Calculated properties

MgZn2O3 (#186), temperature: 300 by Boltzmann equation in PET-MAD, on a structure that the potential relaxed and DFT didn't => average κ_L at 300 K (MLIP, BTE) 38.15 W/(m K), largest eigenvalue of the κ_l tensor at 300 K (MLIP + BTE) 42.30 W/(m K), lowest directional lattice thermal conductivity at 300 K from the Boltzmann transport equation with a machine-learning interatomic potential 29.85 W/(m K), MLIP-based Boltzmann-transport lattice thermal conductivity anisotropy (highest/lowest direction) at 300 K 1.42, average isotopically pure lattice thermal conductivity at 300 K (BTE, machine-learning potential) 41.83 W/(m K), mode-averaged relative phonon linewidth ⟨Γ/ω⟩ (MLFF + BTE, 300 K) 0.79 %
MgBe2Te3 (#9) by HSE => calculated bandgap 2.76 eV
Zr7Ti2O9 (#189) by r²SCAN+U, with independent particles => k (film, λ = 365 nm) 2.63, film refractive index at 365 nm 2.01
Cs3YBiSb (#49) by r²SCAN => shear modulus μ 6 GPa, Young's modulus 15 GPa
ZrNb2Be2Ge2 (#71) by GGA-PBEsol => calculated bandgap 0.00 eV
Zn2SnAs2I2 (#115), temperature: 300 by Boltzmann equation in PET-MAD, on a structure that the potential relaxed and DFT didn't => off-diagonal fraction κ_OD/κ_L at 300 K (phonon Boltzmann transport, MLFF) 1.42 %, fractional four-phonon scattering rate Γ_4/Γ_tot of heat-carrying phonons at 300 K from the Boltzmann transport equation (BTE) using an ML interatomic potential 17.8 %, MLIP-BTE mean free path Λ_50 at 50% thermal conductivity accumulation at 300 K 46.3 nm, a-axis lattice thermal conductivity at 300 K (BTE, machine-learned potential) 7.09 W/(m K), BTE-calculated LTC along the b axis at 300 K using a machine-learning force field (MLFF) 7.09 W/(m K), κ_L along c at 300 K (MLIP-BTE) 0.41 W/(m K)
CdSiO3 (I41/a) by HSE => calculated smallest direct gap 4.30 eV [measured: CdSiO3 (P21/c): band gap 5.1 eV (powder, 10 K, synchrotron UV-VUV luminescence excitation edge)]
Sc4GeS3 (#47), spin-orbit: if heavy by isotropic Eliashberg theory in r²SCAN => T_c (iso. Eliashberg, r2SCAN, incl. any SOC correction) 0.3 K